Computed values

r2SCAN+rVV10 run on tetragonal Y2O2Se (I4/mmm, tetragonal) finished: maximum phonon frequency ω_max at the Gamma point (no NAC) = 559 cm-1, frequency of the most intense Raman mode in the 120–400 cm⁻¹ range = 369 cm-1, Raman efficiency of the most intense line between 120 and 400 cm⁻¹ = 126.0 10⁻⁹ per cm and steradian, area of the dominant Raman band in the 120–400 cm⁻¹ window normalised to the whole-spectrum area = 47 %, differential Raman cross-section per unit volume summed over all non-LO lines between 120 and 400 cm⁻¹ = 163.1 10⁻⁹ per cm and steradian
r2SCAN meta-GGA run on rhombohedral Li2SrAg2Sb2 (R-3m, rhombohedral) finished: maximum phonon frequency ω_max at the Gamma point (no NAC) = 340 cm-1, frequency of the lowest-lying optical mode = 47 cm-1, in-phase vibration frequency of Sr and its periodic replicas = 94.5 cm-1
r2SCAN+rVV10 run on half-Heusler VRuSb (F-43m, cubic) finished: maximum phonon frequency ω_max at the Gamma point (no NAC) = 243 cm-1, frequency of the most intense Raman mode in the 120–400 cm⁻¹ range = 199 cm-1, Raman efficiency of the most intense line between 120 and 400 cm⁻¹ = 11261.7 10⁻⁹ per cm and steradian, area of the dominant Raman band in the 120–400 cm⁻¹ window normalised to the whole-spectrum area = 94 %, differential Raman cross-section per unit volume summed over all non-LO lines between 120 and 400 cm⁻¹ = 12000.6 10⁻⁹ per cm and steradian
r2SCAN meta-GGA run on trigonal LiNbO3 finished: maximum phonon frequency ω_max at the Gamma point (no NAC) = 889 cm-1, Raman efficiency of the most intense line between 700 and 1400 cm⁻¹ = 0.0 10⁻⁹ per cm and steradian, differential Raman cross-section per unit volume summed over all non-LO lines between 700 and 1400 cm⁻¹ = 0.0 10⁻⁹ per cm and steradian [measured: LiNbO3 (R-3): highest zone-centre phonon = 738 cm⁻¹ (powder, Raman scattering)]
r2SCAN+rVV10 run on orthorhombic CdSeO3 (Pnma, orthorhombic) finished: maximum phonon frequency ω_max at the Gamma point (no NAC) = 792 cm-1, Raman efficiency of the most intense line between 120 and 400 cm⁻¹ = 57.7 10⁻⁹ per cm and steradian, area of the dominant Raman band in the 120–400 cm⁻¹ window normalised to the whole-spectrum area = 7 %, differential Raman cross-section per unit volume summed over all non-LO lines between 120 and 400 cm⁻¹ = 239.1 10⁻⁹ per cm and steradian
r2SCAN meta-GGA run on tetragonal AlPO4 (I-4, tetragonal) finished: maximum phonon frequency ω_max at the Gamma point (no NAC) = 1119 cm-1, frequency of the most intense Raman mode in the 120–400 cm⁻¹ range = 310 cm-1, Raman efficiency of the most intense line between 120 and 400 cm⁻¹ = 38.1 10⁻⁹ per cm and steradian, area of the dominant Raman band in the 120–400 cm⁻¹ window normalised to the whole-spectrum area = 59 %, differential Raman cross-section per unit volume summed over all non-LO lines between 120 and 400 cm⁻¹ = 47.8 10⁻⁹ per cm and steradian
r2SCAN meta-GGA run on Sr-åkermanite (Sr2MgSi2O7) finished: maximum phonon frequency ω_max at the Gamma point (no NAC) = 1007 cm-1, frequency of the most intense Raman mode in the 120–400 cm⁻¹ range = 314 cm-1, Raman efficiency of the most intense line between 120 and 400 cm⁻¹ = 11.3 10⁻⁹ per cm and steradian, area of the dominant Raman band in the 120–400 cm⁻¹ window normalised to the whole-spectrum area = 16 %, differential Raman cross-section per unit volume summed over all non-LO lines between 120 and 400 cm⁻¹ = 21.2 10⁻⁹ per cm and steradian [measured: highest zone-centre phonon = 1006 cm⁻¹ (powder, FT-IR absorption in KBr discs)]
r2SCAN+rVV10 run on orthorhombic BeHCl (Cmc21, orthorhombic) finished: maximum phonon frequency ω_max at the Gamma point (no NAC) = 2072 cm-1, frequency of the most intense Raman mode in the 120–400 cm⁻¹ range = 155 cm-1, Raman efficiency of the most intense line between 120 and 400 cm⁻¹ = 44.0 10⁻⁹ per cm and steradian, area of the dominant Raman band in the 120–400 cm⁻¹ window normalised to the whole-spectrum area = 13 %, differential Raman cross-section per unit volume summed over all non-LO lines between 120 and 400 cm⁻¹ = 76.2 10⁻⁹ per cm and steradian
r2SCAN meta-GGA run on trigonal ScHf2N3 (P-3m1, trigonal) finished: maximum phonon frequency ω_max at the Gamma point (no NAC) = 537 cm-1, frequency of the lowest-lying optical mode = 109 cm-1, in-phase vibration frequency of Sc and its periodic replicas = 248 cm-1
r2SCAN+U run on rhombohedral CuNiF6 (R-3, rhombohedral) finished: maximum phonon frequency ω_max at the Gamma point (no NAC) = 583 cm-1, ratio of strongest-line to total infrared intensity (I_max/I_tot) = 30 %, integrated intensity of the strongest infrared band = 822 km/mol per formula unit, volume-normalized sum of all IR mode intensities = 31.94 km/mol per Å³
r2SCAN meta-GGA run on palmierite-type Ba3Nb2O8 (R-3m) finished: maximum phonon frequency ω_max at the Gamma point (no NAC) = 856 cm-1
r2SCAN meta-GGA run on Hf2BN (Cmcm) finished: maximum phonon frequency ω_max at the Gamma point (no NAC) = 689 cm-1, Raman efficiency of the most intense line between 700 and 1400 cm⁻¹ = 0.0 10⁻⁹ per cm and steradian, differential Raman cross-section per unit volume summed over all non-LO lines between 700 and 1400 cm⁻¹ = 0.0 10⁻⁹ per cm and steradian
r2SCAN meta-GGA run on PaBe13 (Fm-3c) finished: maximum phonon frequency ω_max at the Gamma point (no NAC) = 710 cm-1, frequency of the lowest-lying optical mode = 116 cm-1, RMS phonon frequency = 504 cm-1
r2SCAN+U run on CaCrF5 (C2/c) finished: maximum phonon frequency ω_max at the Gamma point (no NAC) = 623 cm-1, ratio of strongest-line to total infrared intensity (I_max/I_tot) = 30 %, integrated intensity of the strongest infrared band = 715 km/mol per formula unit, volume-normalized sum of all IR mode intensities = 24.07 km/mol per Å³, position of the strongest IR band = 567 cm-1
r2SCAN meta-GGA run on tetragonal Y3Ni4B4C3 (I4/mmm, tetragonal) finished: maximum phonon frequency ω_max at the Gamma point (no NAC) = 1282 cm-1, frequency of the lowest-lying optical mode = 77 cm-1, in-phase vibration frequency of Y and its periodic replicas = 160.1 cm-1
r2SCAN+rVV10 run on Ag2CO3 (P21/m) finished: maximum phonon frequency ω_max at the Gamma point (no NAC) = 1521 cm-1, Raman efficiency of the most intense line between 120 and 400 cm⁻¹ = 184.4 10⁻⁹ per cm and steradian, area of the dominant Raman band in the 120–400 cm⁻¹ window normalised to the whole-spectrum area = 16 %, differential Raman cross-section per unit volume summed over all non-LO lines between 120 and 400 cm⁻¹ = 678.0 10⁻⁹ per cm and steradian
r2SCAN+rVV10 run on triclinic Ge(OH)Br (P-1, triclinic) finished: maximum phonon frequency ω_max at the Gamma point (no NAC) = 3484 cm-1, frequency of the most intense Raman mode in the 120–400 cm⁻¹ range = 177 cm-1, Raman efficiency of the most intense line between 120 and 400 cm⁻¹ = 1192.3 10⁻⁹ per cm and steradian, area of the dominant Raman band in the 120–400 cm⁻¹ window normalised to the whole-spectrum area = 35 %, differential Raman cross-section per unit volume summed over all non-LO lines between 120 and 400 cm⁻¹ = 1575.3 10⁻⁹ per cm and steradian
r2SCAN+rVV10 run on chalcopyrite AgInSe2 finished: maximum phonon frequency ω_max at the Gamma point (no NAC) = 212 cm-1, position of the strongest IR band = 199 cm-1, ratio of strongest-line to total infrared intensity (I_max/I_tot) = 39 %, integrated intensity of the strongest infrared band = 235 km/mol per formula unit, volume-normalized sum of all IR mode intensities = 5.40 km/mol per Å³ [measured: highest zone-centre phonon = 219 cm⁻¹ (single crystal, polarised far-infrared reflectivity at room temperature)]
r2SCAN meta-GGA run on monoclinic SmMoO4F (P21/c, monoclinic) finished: maximum phonon frequency ω_max at the Gamma point (no NAC) = 989 cm-1, Raman efficiency of the most intense line between 120 and 400 cm⁻¹ = 36.8 10⁻⁹ per cm and steradian, area of the dominant Raman band in the 120–400 cm⁻¹ window normalised to the whole-spectrum area = 4 %, differential Raman cross-section per unit volume summed over all non-LO lines between 120 and 400 cm⁻¹ = 330.4 10⁻⁹ per cm and steradian
r2SCAN+rVV10 run on triclinic Cd2CP2O6Cl2·5H2O (P-1, triclinic) finished: maximum phonon frequency ω_max at the Gamma point (no NAC) = 3759 cm-1, frequency of the most intense Raman mode in the 120–400 cm⁻¹ range = 369 cm-1, Raman efficiency of the most intense line between 120 and 400 cm⁻¹ = 23.2 10⁻⁹ per cm and steradian, area of the dominant Raman band in the 120–400 cm⁻¹ window normalised to the whole-spectrum area = 5 %, differential Raman cross-section per unit volume summed over all non-LO lines between 120 and 400 cm⁻¹ = 123.4 10⁻⁹ per cm and steradian
r2SCAN meta-GGA run on 211 MAX phase V2AlC finished: maximum phonon frequency ω_max at the Gamma point (no NAC) = 700 cm-1
r2SCAN meta-GGA run on tetragonal SrCu2As2 (I4/mmm, tetragonal) finished: maximum phonon frequency ω_max at the Gamma point (no NAC) = 193 cm-1, frequency of the lowest-lying optical mode = -26 cm-1
r2SCAN+U run on CuV2O6 (P-1) finished: maximum phonon frequency ω_max at the Gamma point (no NAC) = 972 cm-1, ratio of strongest-line to total infrared intensity (I_max/I_tot) = 34 %, integrated intensity of the strongest infrared band = 3488 km/mol per formula unit, volume-normalized sum of all IR mode intensities = 93.22 km/mol per Å³, position of the strongest IR band = 505 cm-1
r2SCAN meta-GGA run on tetragonal W3P (I-42m, tetragonal) finished: maximum phonon frequency ω_max at the Gamma point (no NAC) = 433 cm-1, frequency of the lowest-lying optical mode = 61 cm-1, RMS phonon frequency = 224.1 cm-1
r2SCAN meta-GGA run on BaLu2O4 (Pnma) finished: maximum phonon frequency ω_max at the Gamma point (no NAC) = 581 cm-1, Raman efficiency of the most intense line between 120 and 400 cm⁻¹ = 21.8 10⁻⁹ per cm and steradian, area of the dominant Raman band in the 120–400 cm⁻¹ window normalised to the whole-spectrum area = 13 %, differential Raman cross-section per unit volume summed over all non-LO lines between 120 and 400 cm⁻¹ = 112.5 10⁻⁹ per cm and steradian
r2SCAN meta-GGA run on monoclinic ordered Sr0.5Ca0.5O2 (C2, monoclinic) finished: maximum phonon frequency ω_max at the Gamma point (no NAC) = 885 cm-1, Raman efficiency of the most intense line between 120 and 400 cm⁻¹ = 38.7 10⁻⁹ per cm and steradian, area of the dominant Raman band in the 120–400 cm⁻¹ window normalised to the whole-spectrum area = 5 %, differential Raman cross-section per unit volume summed over all non-LO lines between 120 and 400 cm⁻¹ = 169.6 10⁻⁹ per cm and steradian
r2SCAN meta-GGA run on orthorhombic SrPd5As3 (Cmcm, orthorhombic) finished: maximum phonon frequency ω_max at the Gamma point (no NAC) = 266 cm-1, frequency of the lowest-lying optical mode = 20 cm-1, in-phase vibration frequency of Sr and its periodic replicas = 79.6 cm-1
r2SCAN meta-GGA run on hexagonal BaAu3Bi3 (P63/m, hexagonal) finished: maximum phonon frequency ω_max at the Gamma point (no NAC) = 109 cm-1, frequency of the lowest-lying optical mode = 18 cm-1, in-phase vibration frequency of Ba and its periodic replicas = 88.6 cm-1
r2SCAN+U run on cubic Ni4TiGeO8 (F-43m, cubic) finished: maximum phonon frequency ω_max at the Gamma point (no NAC) = 772 cm-1, ratio of strongest-line to total infrared intensity (I_max/I_tot) = 57 %, integrated intensity of the strongest infrared band = 5629 km/mol per formula unit, volume-normalized sum of all IR mode intensities = 68.58 km/mol per Å³, position of the strongest IR band = 633 cm-1
r2SCAN+U run on orthorhombic Cu3Mg2O5 (Cmmm, orthorhombic) finished: maximum phonon frequency ω_max at the Gamma point (no NAC) = 746 cm-1
r2SCAN meta-GGA run on rhombohedral Sc8C3N (R-3m, rhombohedral) finished: maximum phonon frequency ω_max at the Gamma point (no NAC) = 604 cm-1, RMS phonon frequency = 330 cm-1
r2SCAN+rVV10 run on orthorhombic Al4CO4 (Cmc21, orthorhombic) finished: maximum phonon frequency ω_max at the Gamma point (no NAC) = 923 cm-1, frequency of the most intense Raman mode in the 120–400 cm⁻¹ range = 185 cm-1, Raman efficiency of the most intense line between 120 and 400 cm⁻¹ = 16.2 10⁻⁹ per cm and steradian, area of the dominant Raman band in the 120–400 cm⁻¹ window normalised to the whole-spectrum area = 20 %, differential Raman cross-section per unit volume summed over all non-LO lines between 120 and 400 cm⁻¹ = 35.5 10⁻⁹ per cm and steradian